formula & space group & method & volume [Å³ per atom] & lab value \\
\hline
orthorhombic CH2ClI & Pna2_1 & rVV10 & 19.2 & volume = 20.71 Å³/atom (180 K, diffraction) \\